{"compound": "ordered Ge₀.₅Sn₁.₅SiN₄", "space_group": "#5", "system": "(001) biaxial strain, ε = +0.75%", "method": "SevenNet-l3i5 (machine-learned potential)", "volume per atom [Å3/atom]": 13.0}
{"compound": "Cu2GaAlO4", "space_group": "P2/m", "method": "DFT (PBE)", "volume per atom [Å3/atom]": 10.8}
{"compound": "GeBi₂Ga₂Te₇", "space_group": "#156", "system": "at p = 1.5 GPa", "method": "DFT-LDA", "volume per atom [Å3/atom]": 27.0}
{"compound": "KThCuS3", "space_group": "Cmcm", "method": "SevenNet-0 (machine-learned potential)", "volume per atom [Å3/atom]": 25.5}
{"compound": "ordered Ge₀.₅Sn₀.₅", "space_group": "#225", "method": "DFT-LDA", "volume per atom [Å3/atom]": 22.5}
{"compound": "NiGa4", "space_group": "I4/mmm", "method": "DFT (PBEsol)", "volume per atom [Å3/atom]": 16.7}
{"compound": "Ga₂Al₂NAs₃", "space_group": "#38", "method": "GFN1-xTB (tight binding)", "volume per atom [Å3/atom]": 19.9}
{"compound": "NaCl-type mercury(II) sulfide", "method": "DFT (PBE)", "volume per atom [Å3/atom]": 21.7, "observed": "HgS (F-43m): volume = 25.05 Å³/atom (diffraction)"}